Task: estimate the DFT-LDA result for BaSrNb2O6 (P4/mmm) (P = 3 GPa).
Answer: density of electronic states g(E) within roughly 0.2 eV on either side of the Fermi level 0.248 states/eV per atom

In experiments on FeB (Pnma), the ordered moment is 1.1 μB (for Fe, 4 K, magnetisation).
Task: estimate the DFT-LDA result for beta-iron monoboride (magnetic moments reversed on every other (010) plane).
Answer: density of electronic states g(E) within roughly 0.2 eV on either side of the Fermi level 0.982 states/eV per atom and largest atomic spin magnetic moment 0.888 μ_B

Task: estimate the DFT-LDA result for Al3Co (Pm-3m).
Answer: density of electronic states g(E) within roughly 0.2 eV on either side of the Fermi level 0.377 states/eV per atom

Q: What does r2SCAN meta-GGA give for Mg3La (Fm-3m)?
A: The density of electronic states g(E) within roughly 0.2 eV on either side of the Fermi level is 0.445 states/eV per atom and the avg. Fermi velocity v_F is 6.203 10⁵ m/s.

Q: What does DFT-LDA give for ScPdSn (F-43m) (on the lattice of ThPdSn)?
A: The density of electronic states g(E) within roughly 0.2 eV on either side of the Fermi level is 1.060 states/eV per atom and the avg. Fermi velocity v_F is 3.030 10⁵ m/s.

Task: estimate the WC result for Ca7La (P-6m2) (-3% (0001) biaxial strain, out-of-plane dimension fixed).
Answer: density of electronic states g(E) within roughly 0.2 eV on either side of the Fermi level 1.506 states/eV per atom, energy difference ΔE with respect to the unstrained lattice 13.48 meV/atom and mean in-plane stress (negative in compression) -1.984 GPa

Q: What does DFT (PBEsol) give for AuLi3 (Pm-3m)?
A: The density of electronic states g(E) within roughly 0.2 eV on either side of the Fermi level is 0.326 states/eV per atom, the G_H is 17.02 GPa, the VRH-averaged elastic modulus E is 44.20 GPa, the elastic constant C11 is 50.09 GPa, the elastic constant C12 is 29.81 GPa and the elastic constant C44 is 24.08 GPa.

Q: What does DFT-LDA give for TiSi (Cmmm)?
A: The density of electronic states g(E) within roughly 0.2 eV on either side of the Fermi level is 0.523 states/eV per atom.